PBE run on hexagonal CrN (chromium nitride) (space group P63/mmc, No. 194) finished: compression modulus = 270 GPa [experiment: CrN (Pnma): bulk modulus = 262 GPa (powder, 295 K, synchrotron XRD in a diamond-anvil cell)]
PBE run on trigonal Ce2ScCo6 (space group P-3m1, No. 164) finished: compression modulus = 122 GPa